DFT results

formula, symmetry, system, method, remark, result, experimental value
gallium manganese silicide Ga2MnSi, "Fm-3m, No. 225", on the lattice of Ni2MnSi, PBE, -, electronic density of states near the Fermi level (within about 0.2 eV) 0.783 states/eV per atom; Fermi velocity averaged over the Fermi surface 4.126 10⁵ m/s; spin polarisation near the Fermi level -14.41 %; largest on-site spin moment 0.513 μ_B, -
zinc-blende ClLi, -, -, rev-vdW-DF2, -, G_Hill 8.23 GPa; VRH-averaged elastic modulus E 22.20 GPa; c11 30.18 GPa; c12 21.58 GPa; c44 12.69 GPa, "ClLi (NaCl structure, Fm-3m): Young's modulus 47.97 GPa (polycrystal, 298 K, Voigt-Reuss-Hill average of single-crystal constants, from single-crystal elastic constants); ClLi (rock salt, Fm-3m): shear modulus 19.26 GPa (295 K, Hill average of measured single-crystal constants, ultrasonic pulse)"
C4HfSi3, "P3m1, No. 156", -, GFN1-xTB (tight binding), -, mean atomic volume 13 Å³ per atom, -
manganese cobalt gallium germanide Mn3Co6Ga2Ge, "P-3m1, No. 164", -4.5% uniaxial strain along [11-20], PBE, -, largest on-site spin moment 2.830 μ_B; uniaxial stress σ (positive in tension) -10.89 GPa, -
scandium aluminum nitride Sc5AlN6, "C2/m, No. 12", +2.25% uniaxial strain along [100], r2SCAN, -, maximum distance from Sc to its first-shell neighbors 2.296 Å; average transverse strain -0.386 %, -
ZrPtNi2Si4, Pm, -, MACE-MPA-0 (machine-learned potential), doubtful: it relaxed to a cell whose proportions differ from the given one's by over 8%, G_Hill 35.28 GPa; VRH-averaged elastic modulus E 97.83 GPa, -
GePd2Pt2Si3, "Pm, No. 6", -, MS2, -, theoretical band-gap energy 0.0 eV, -
14H-CSi, "P3m1, No. 156", +1.5% biaxial strain in the (10-10) plane, PBE, -, unit-cell parameter c 35.96 Å; ρ 3.093 g/cm³; mean NN distance 1.900 Å; minimum first-shell distance around C 1.899 Å; maximum distance from C to its first-shell neighbors 1.928 Å; (10-10) out-of-plane strain -0.459 %, "unstrained CSi (P3m1): a = 3.08, c = 35.277 Å (diffraction); unstrained CSi (moissanite, P63mc): density 3.22 g/cm³ (synthetic)"
MgSbSe3, "R-3, No. 148", -, PBE+D3, -, hole eff. mass (directional harmonic avg.) 0.823 m₀, -
TlGaPAs, P3m1, +1% uniaxial strain along [0001], MACE-MPA-0 (machine-learned potential), -, mean atomic volume 26 Å³ per atom, -
ZnMnO2, P4mm, -, rev-vdW-DF2, -, net spin moment 0.9 μB/atom, -
manganese zinc telluride Mn2ZnTe3, "P-3m1, No. 164", -, LDA, -, ΔEf 0.1 eV per atom, -
Ga5Sb4As, I-4m2, -, PET-MAD-S 1.6 (machine-learned potential), without LO-TO splitting, highest optical phonon frequency at Γ 248 cm^-1, -
ordered GaTe0.5Se0.5, "R3m, No. 160", -, LDA, -, theoretical band-gap energy 0.2 eV, "GaTe0.5Se0.5 (alloy, monoclinic, C2/m): band gap 1.8 eV (nanostructure, photoluminescence)"
ordered Ge0.75Si0.25O2, "Imm2, No. 44", -, PBE, -, mean atomic volume 9 Å³ per atom, -
cadmium zirconium oxide CdZrO3, "R3c, No. 161", -3% uniaxial strain along [1-100], PBEsol, -, average transverse strain 1.150 %, -
δ2-MoN, -, +2.25% uniaxial strain along [0001], PBE, doubtful, elastic strain energy 9.811 meV per atom, -
ordered Al0.75In0.25N, "Cm, No. 8", +1.5% uniaxial strain along [010], r2SCAN, -, electron effective mass m* 0.25 m₀, -
AgGaOSe, Pmm2, at 2 GPa, PBE+D3(BJ), -, electronic density of states near the Fermi level (within about 0.2 eV) 0.341 states/eV per atom; Fermi velocity averaged over the Fermi surface 6.072 10⁵ m/s, -
barium zinc fluoride BaZnF4, "Cmc21, No. 36", -, r2SCAN+rVV10, doubtful, hole eff. mass (directional harmonic avg.) 3.350 m₀, -
tungsten molybdenum chromium nitride W2MoCrN4, "P3m1, No. 156", -, PET-OMat-S (machine-learned potential), -, ΔEf -0.4 eV per atom, -
Co, "Fm-3m, No. 225", -, PBEsol, -, net spin moment 1.6 μB/atom, saturation moment per atom 1.7 μB (close-packed cubic)
rubidium copper manganese nitride RbCuMnN2, "P-4m2, No. 115", at 4.5 GPa, PBE, -, dilatation ΔV/V -6.037 %, -
MoReS2Se2, "P-6m2, No. 187", +0.5% biaxial strain in the (0001) plane, r2SCAN+D3(BJ), -, mean atomic volume 19 Å³ per atom, -
gamma-CuTi, "P4/nmm, No. 129", -, r2SCAN+rVV10, -, theoretical band-gap energy 0.0 eV, -
Mo, Im-3m, -, r2SCAN+D3(BJ), -, c44 111.9 GPa, "C44 110 GPa (bcc, single crystal, 298 K)"
rock-salt HfN, "Fm-3m, No. 225", -, PBEsol, -, mean atomic volume 11 Å³ per atom, volume 11.53 Å³/atom (diffraction)
Cd2Se2SnTe, "Immm, No. 71", -, MACE-MPA-0 (machine-learned potential), -, mean atomic volume 27 Å³ per atom, -
intermetallic Ag2In, "P63/mmc, No. 194", -, optB88-vdW, -, electronic density of states near the Fermi level (within about 0.2 eV) 0.268 states/eV per atom, -
yttrium scandium indium nitride YSc2In3N6, "Cm, No. 8", -1.2% biaxial strain in the (001) plane, PBE, -, elastic strain energy 3.324 meV per atom; average in-plane stress (tensile positive) -3.589 GPa, -
gold vanadium oxide Au4VO4, "I-42m, No. 121", -, PBE, doubtful: it includes the strain energy of another functional's geometry, ΔEf -0.7 eV per atom, -
VNb2CN2, Immm, -, LDA, doubtful, ΔEf -1.3 eV per atom, -